First-principles data

fcc Ta by hybrid DFT (HSE06) => theoretical bandgap 0.00 eV; vs expt.: Ta (Im-3m): band gap = 0 eV (a metal, no gap)
Al₆N₅As (R3), biaxially strained by -1% in the (0001) plane by DD-RSH-CAM => theoretical Eg^dir 3.638 eV
VTiS₂Se₂ (P3̄m1) by rVV10 => compression modulus 40 GPa
CdSiCl6 (R-3) by hybrid DFT (HSE06) (remark: doubtful: it includes the strain energy of another functional's geometry) => formation enthalpy -1.01 eV per atom
ZnPd₃V₂ (P4/mmm) by PET-OMat-S (machine-learned potential) => V/N 14.3 Å³ per atom
Pt₂WSSe₅ (P3m1) by rev-vdW-DF2 => formation enthalpy -0.31 eV per atom
InRu₄Nb₃ (R3̄m) by MACE-MPA-0 (machine-learned potential) => V/N 16.2 Å³ per atom
Ni₂Co₂RuSi₁₀ (R3m), under an applied pressure of 3 GPa by DFT (r2SCAN) => V/N 12.9 Å³ per atom
ordered GaP₀.₂₅As₀.₂₅Sb₀.₅ (I4̄2m) by PET-OMat-S (machine-learned potential) => C44 43.12 GPa, Poisson's ratio (Hill) 0.240, empirically predicted hardness HV 5.073 GPa, longitudinal acoustic velocity (polycrystalline average) 4.423 km/s, polycrystalline transverse sound velocity 2.587 km/s, Debye temperature ΘD from the average sound velocity 288.4 K
Ni₃Hf₃Ge₂Si (P6̄2m), biaxially strained by +2.4% in the (101̄0) plane by vdW-DF-cx => DOS within ~0.2 eV of EF 0.513 states/eV per atom
Nb₃TiO₈ (P3̄m1) by r²SCAN+D3(BJ) => mass density 5.066 g/cm^3, mean nearest-neighbour distance 2.034 angstrom, lattice parameter a 6.222 angstrom, cell length c 4.444 angstrom, average distance from the O site to its 3 nearest neighbors 2.042 angstrom
Ta2AgO6 (P-1) by PET-OMat-S (machine-learned potential) => arithmetic mean of the Voigt and Reuss shear moduli 46.68 GPa, Young's modulus (Voigt–Reuss–Hill average) 120.6 GPa, Poisson's ratio (Hill) 0.291, longitudinal acoustic velocity (polycrystalline average) 4.582 km/s, polycrystalline transverse sound velocity 2.486 km/s, Debye temperature ΘD from the average sound velocity 344.1 K
Rb₂CsPO₄ (I4̄2m) by MACE-MPA-0 (machine-learned potential) => V/N 21.5 Å³ per atom
C4H10Se (P1), +0.5% biaxial strain in the (010) plane by HSE06+D3 => V/N 9.7 Å³ per atom
L10 CuAu (P4/mmm), uniaxial strain ∥ [110]: +1.6%, transverse dimensions constant by DFT (r2SCAN) => mean nearest-neighbour distance 2.698 angstrom, smallest first-neighbour distance of copper 2.698 angstrom, maximum first-shell Cu–neighbour separation r_max 2.860 angstrom
CrAsSe (Pca2₁), ↑↓↑↓ spin order by hybrid DFT (HSE06) => theoretical bandgap 1.79 eV
wurtzite-derived Zn₂PN₃, biaxially strained by +2% in the (001) plane by DSH => theoretical bandgap 4.34 eV; vs expt.: unstrained Zn2PN3 (Cmc21): band gap = 3.7 eV (powder, diffuse reflectance)
Cu2HgSiS2TeSe (P1), -4.5% biaxial strain in the (001) plane by hybrid DFT (HSE06) => electron effective mass m* 0.16 m0
ScRbSSe (R3m), in the KScSSe lattice by hybrid DFT (HSE06) => compression modulus 60 GPa
CuRuCaSi₂ (I4̄m2) by PET-OMat-S (machine-learned potential) => C44 67.46 GPa, Poisson's ratio (Hill) 0.277, longitudinal acoustic velocity (polycrystalline average) 5.820 km/s, polycrystalline transverse sound velocity 3.232 km/s, Debye temperature ΘD from the average sound velocity 420.6 K
ZnBeCu₄Ge₂Se₆Te₂ (Pm) by BEEF-vdW => V/N 23.7 Å³ per atom
Zr3S3Se2Te (P3m1), +1.6% biaxial strain in the (0001) plane by r²SCAN+D3(BJ) => out-of-plane strain normal to (0001) -0.838 %
γ′-MoU₂ by DFT (r2SCAN) => lattice parameter a 3.408 angstrom, cell length c 9.654 angstrom, mass density 16.94 g/cm^3, mean nearest-neighbour distance 2.832 angstrom; vs expt.: a = 3.427, c = 9.834 Å (diffraction)
BaCaZn2Sn2 (Imm2) by DFT (r2SCAN) => maximum first-shell Ba–neighbour separation r_max 3.570 angstrom